Relaxed structures from a DFT study of N on Te's site in Bi2Te3 (R-3m)

They can include metastable forms and reference structures, such as a clean host or a free molecule. Learned potentials proposed many of the starting structures, and made any amorphous part.

A periodic cell (Bi20NTe29, charge +1), relaxed in DD-RSH-CAM with forces of up to 0.30 eV/Å left:
50
Lattice="-10.9873 3.8061 0 -2.1975 6.3435 -10.4599 -2.1975 -8.8809 -10.4599" pbc="T T T"
Te -15.351 1.267 -20.892
Bi -8.776 0.024 -18.881
Bi -13.116 0.11 -18.689
Te -13.173 2.638 -17.156
Te -10.922 -1.301 -17.084
Te -6.598 -1.176 -17.028
Te -4.364 -4.571 -16.282
N -4.444 -3.481 -14.501
Te -11.066 1.332 -14.357
Te -13.105 -2.662 -14.333
Te -8.746 -2.485 -14.345
Te -6.585 1.378 -14.253
Te -13.178 5.173 -14.267
Bi -6.24 -3.865 -13.101
Bi -13.634 -0.042 -13.149
Bi -8.849 0.013 -12.591
Bi -11.009 3.843 -12.54
Bi -6.637 3.871 -12.528
Bi -13.116 7.669 -12.529
Bi -10.908 -3.771 -12.429
Bi -4.438 0.307 -12.38
Te -4.405 -5.043 -10.527
Te -11.048 -1.173 -10.483
Te -6.602 -1.221 -10.492
Te -8.803 2.544 -10.475
Te -4.405 2.542 -10.529
Te -8.825 -5.115 -10.368
Te -2.205 -1.235 -10.387
Te -11.001 6.305 -10.441
Te -6.484 6.283 -10.364
Bi -2.191 -6.279 -8.509
Bi -2.182 0.997 -8.507
Bi -6.614 1.19 -8.457
Bi -4.478 -2.591 -8.408
Bi -8.809 -2.447 -8.44
Bi -10.975 1.234 -8.39
Bi -8.76 5.054 -8.376
Bi -4.279 5.186 -7.974
Te -6.664 -3.831 -6.677
Te -2.247 -3.847 -6.679
Te -4.438 -0.085 -6.679
Te -11.012 3.749 -6.658
Te -8.807 -0.021 -6.634
Te -6.591 3.758 -6.615
Te -6.6 -1.195 -3.804
Te -2.159 -1.227 -3.798
Te -4.423 2.378 -3.82
Te -8.695 2.618 -3.716
Bi -2.167 1.194 -1.992
Bi -6.602 1.24 -1.943

A periodic cell (Bi20NTe29, charge -1), relaxed in DD-RSH-CAM with forces of up to 0.16 eV/Å left:
50
Lattice="-10.9873 3.8061 0 -2.1975 6.3435 -10.4599 -2.1975 -8.8809 -10.4599" pbc="T T T"
Bi -13.159 -0.013 -18.94
Bi -8.816 -0.04 -18.87
Te -6.604 -1.355 -17.182
Te -13.213 2.49 -17.187
Te -11.02 -1.314 -17.129
Te -8.851 2.484 -17.128
Te -8.699 -2.45 -14.3
Te -13.203 -2.427 -14.28
Te -6.572 1.226 -14.263
Te -11.069 1.346 -14.274
Te -13.19 5.024 -14.259
Te -8.741 5.11 -14.251
N -4.399 -2.491 -13.308
Bi -10.958 -3.729 -12.569
Bi -6.233 -3.555 -12.602
Bi -4.409 -0.369 -12.559
Bi -8.865 0.017 -12.576
Bi -13.556 0.252 -12.584
Bi -6.566 3.742 -12.535
Bi -10.972 3.828 -12.55
Bi -13.18 7.572 -12.545
Te -8.759 -5.064 -10.507
Te -11.049 -1.239 -10.478
Te -4.354 2.45 -10.497
Te -6.586 6.327 -10.483
Te -10.952 6.353 -10.482
Te -4.422 -5.11 -10.433
Te -6.654 -1.229 -10.413
Te -8.78 2.525 -10.446
Te -13.161 2.56 -10.394
Bi -4.378 5.016 -8.464
Bi -2.197 -6.379 -8.446
Bi -4.427 -2.561 -8.371
Bi -8.833 -2.547 -8.428
Bi -10.988 1.225 -8.39
Bi -6.587 1.265 -8.386
Bi -2.192 1.27 -8.382
Bi -8.783 5.046 -8.412
Te -2.23 -3.889 -6.661
Te -8.805 -0.063 -6.655
Te -10.998 3.754 -6.655
Te -6.591 3.777 -6.66
Te -2.204 3.799 -6.675
Te -4.405 -0.044 -6.638
Te -2.169 -1.258 -3.82
Te -8.749 2.605 -3.808
Te -4.295 2.675 -3.849
Bi -2.181 1.292 -2.134
Bi -6.525 1.358 -2.087
Te -10.964 3.792 -0.061

A periodic cell (Bi20NTe29, net moment 1 μB), relaxed in DD-RSH-CAM with forces of up to 0.16 eV/Å left:
50
Lattice="-10.9873 3.8061 0 -2.1975 6.3435 -10.4599 -2.1975 -8.8809 -10.4599" pbc="T T T"
Bi -13.147 -0.008 -18.948
Bi -8.799 -0.048 -18.866
Te -6.582 -1.345 -17.17
Te -13.214 2.483 -17.157
Te -11.018 -1.308 -17.125
Te -8.832 2.493 -17.114
Te -8.713 -2.45 -14.303
Te -13.216 -2.441 -14.293
Te -6.588 1.216 -14.271
Te -11.083 1.331 -14.282
Te -13.201 5.015 -14.272
N -4.417 -2.495 -13.314
Bi -10.969 -3.738 -12.578
Bi -6.247 -3.561 -12.604
Bi -4.413 -0.374 -12.563
Bi -8.877 0.019 -12.581
Bi -13.577 0.254 -12.589
Bi -10.983 3.823 -12.563
Bi -6.582 3.734 -12.54
Bi -13.198 7.576 -12.545
Te -8.759 -5.059 -10.519
Te -11.033 -1.248 -10.472
Te -4.362 2.454 -10.5
Te -10.949 6.345 -10.488
Te -6.59 6.329 -10.488
Te -4.42 -5.112 -10.435
Te -6.649 -1.22 -10.41
Te -13.154 2.548 -10.398
Te -8.784 2.531 -10.446
Bi -4.367 5.021 -8.463
Bi -2.182 -6.365 -8.442
Bi -8.827 -2.55 -8.416
Bi -4.408 -2.559 -8.367
Bi -10.969 1.229 -8.381
Bi -6.573 1.274 -8.377
Bi -2.187 1.29 -8.382
Bi -8.771 5.049 -8.404
Te -2.214 -3.88 -6.653
Te -2.186 3.819 -6.666
Te -8.789 -0.065 -6.643
Te -4.391 -0.036 -6.638
Te -10.989 3.766 -6.643
Te -6.576 3.791 -6.645
Te -4.307 2.666 -3.851
Te -2.186 -1.265 -3.821
Te -6.554 -1.238 -3.806
Te -8.768 2.593 -3.822
Bi -2.193 1.282 -2.133
Bi -6.54 1.356 -2.093
Te -10.963 3.789 -0.063

A periodic cell (Bi20NTe29, net moment 1 μB), relaxed in DD-RSH-CAM with forces of up to 0.19 eV/Å left:
50
Lattice="-10.9873 3.8061 0 -2.1975 6.3435 -10.4599 -2.1975 -8.8809 -10.4599" pbc="T T T"
Te -15.347 1.256 -20.898
Bi -8.77 0.02 -18.881
Bi -13.156 0.049 -18.697
Te -13.19 2.608 -17.171
Te -10.932 -1.311 -17.086
Te -6.586 -1.214 -17.06
Te -4.371 -4.65 -16.318
N -4.429 -3.525 -14.495
Te -8.723 -2.487 -14.357
Te -11.056 1.324 -14.37
Te -13.094 -2.645 -14.306
Te -13.19 5.154 -14.25
Te -6.576 1.361 -14.242
Te -8.801 5.138 -14.237
Bi -6.208 -3.867 -13.109
Bi -13.638 0.001 -13.119
Bi -8.849 0.012 -12.604
Bi -11.035 3.817 -12.52
Bi -6.633 3.854 -12.529
Bi -13.116 7.666 -12.526
Bi -10.889 -3.767 -12.433
Bi -4.408 0.274 -12.342
Te -4.41 -5.061 -10.528
Te -11.053 -1.184 -10.493
Te -6.617 -1.223 -10.492
Te -8.805 2.538 -10.483
Te -4.388 2.544 -10.5
Te -8.819 -5.122 -10.37
Te -2.226 -1.162 -10.396
Te -10.996 6.306 -10.435
Te -6.492 6.285 -10.376
Bi -2.199 -6.291 -8.51
Bi -6.621 1.191 -8.459
Bi -8.825 -2.456 -8.445
Bi -4.449 -2.541 -8.44
Bi -11.026 1.287 -8.425
Bi -8.757 5.055 -8.374
Bi -2.194 1.25 -8.344
Bi -4.248 5.105 -8.014
Te -6.646 -3.812 -6.699
Te -2.253 -3.831 -6.704
Te -4.436 -0.053 -6.677
Te -8.841 -0.014 -6.668
Te -11.018 3.783 -6.65
Te -6.59 3.739 -6.619
Te -2.155 -1.243 -3.796
Te -4.415 2.371 -3.832
Te -8.698 2.604 -3.716
Bi -2.161 1.201 -1.999
Bi -6.59 1.242 -1.925
